Computed values

ordered LuTa0.5Nb0.5O4 (space group Immm)
functional: DFT (PBE)
theoretical smallest valence-to-conduction band gap at the same k-point: 2.333 eV

LiMgF3 (space group Pm-3m)
functional: DFT (PBE)
formation energy: -3.03 eV/atom

TiTaSiGe (space group Cm)
functional: DFT (PBE)
DOS near EF (about ±0.2 eV): 0.499 states/eV per atom
mean Fermi speed: 4.390 10⁵ m/s

PtPdSi2 (space group Pmc21), (010) biaxial strain, ε = +2.4%
functional: MACE-MPA-0 (machine-learned potential)
strain-induced change in total energy: 11.09 meV per atom
average in-plane normal stress (+ tensile, − compressive): 4.768 GPa

rock-salt LiCl (space group Fm-3m), (110) biaxial strain, ε = +0.8%
functional: PBE+D2
conduction-band effective mass: 0.47 mₑ

ordered Sn2.5Ge0.5C2 (space group P3m1)
functional: rev-vdW-DF2
theoretical band-gap energy: 0.00 eV

CO2 (space group C2/c)
functional: DFT (PBEsol)
⟨d⟩ from the C site to its 4 NNs: 1.389 Å

Pb4NF4Cl (space group Cm)
functional: DFT (LDA)
remark: doubtful
hole effective mass (harmonic mean over directions): 3.228 mₑ

CdSiO3 (space group C2/m), -3% biaxial strain in the (100) plane
functional: MACE-MPA-0 (machine-learned potential)
strain-induced change in total energy: 17.16 meV per atom
average in-plane normal stress (+ tensile, − compressive): -6.873 GPa

GaB3As3Sb (space group Pmm2)
functional: DFT (PBEsol)
shear sound speed (polycrystalline): 3.833 km s⁻¹
elastic-constant Debye temperature TD: 492.1 K

ordered Ga0.75Al0.25As (space group Pc)
functional: HSE06@PBE
theoretical band-gap energy: 1.43 eV
measured: Ga0.75Al0.25As (alloy, F-43m): band gap 1.81 eV (film, 300 K, direct, reflectivity)

ordered Sc0.5In0.5N (space group C2/m), -2.25% biaxial strain in (001), no Poisson relaxation
functional: DFT (PBEsol)
lowest zone-center optical phonon frequency (negative if imaginary): 139.3 1/cm

hexagonal-diamond Ge (space group P63/mmc), (10-10) biaxial strain, ε = +2.4%
functional: PET-OMat-S (machine-learned potential)
remark: without LO-TO splitting
maximum zone-center phonon frequency (no LO-TO splitting): 268 1/cm
measured: unstrained Ge (4-layer polytype, P63/mmc): highest zone-centre phonon 299 cm⁻¹ (powder, Raman)

TaVO5 (space group Pnma), (001) biaxial strain, ε = -2.4%
functional: hybrid DFT (HSE06)
theoretical smallest valence-to-conduction band gap at the same k-point: 3.510 eV

ScInO3 (space group I4/mcm)
functional: DFT (PBEsol)
formation energy: -2.04 eV/atom

willemite-II Si3N4
functional: GFN1-xTB (tight binding)
remark: doubtful
hole effective mass (harmonic mean over directions): 2.415 mₑ

HfV5CN5 (space group P3m1)
functional: DFT (r2SCAN)
atomic volume: 9.3 Å³ per atom

RhPtAl2 (space group P4/mmm), in the RhNiAl2 lattice
functional: PET-OMat-S (machine-learned potential)
elastic stiffness coefficient c11: 277.2 GPa
elastic stiffness coefficient c12: 275.6 GPa
elastic stiffness coefficient c13: 301.9 GPa
elastic stiffness coefficient c33: 250.3 GPa
elastic stiffness coefficient c44: 135.1 GPa

ordered In0.5Ga0.5Te (space group R3m)
functional: PBE+D3(BJ)
remark: without LO-TO splitting
maximum zone-center phonon frequency (no LO-TO splitting): 244 1/cm

Ca2SnTiO6 (space group Pmm2)
functional: rigid-ion Morse (force field)
remark: doubtful
atomic volume: 12.2 Å³ per atom

LaRhAs (space group I41md)
functional: DFT (r2SCAN)
DOS near EF (about ±0.2 eV): 0.506 states/eV per atom

Cs2CuBiBr6 (space group P4/mmm)
functional: PET-MAD-S 1.6 (machine-learned potential)
elastic stiffness coefficient c44: 9.82 GPa

Cr3Se4 (space group C2/m), antiferromagnetic order between adjacent (010) planes
functional: DFT (PBEsol)
volumetric mass density: 6.376 g cm⁻³
avg. NN distance rNN: 2.467 Å
measured: Cr3Se4 (monoclinic, NiAs-related, C2/m): density 5.818 g/cm³ (X-ray density, X-ray diffraction)

omeiite (OsAs2) (space group Pnnm)
functional: DFT (LDA)
GH: 130.9 GPa
Young's modulus (Voigt–Reuss–Hill average): 320.1 GPa
Poisson's ratio (Hill): 0.223
isotropic aggregate VP: 5.705 km s⁻¹
shear sound speed (polycrystalline): 3.407 km s⁻¹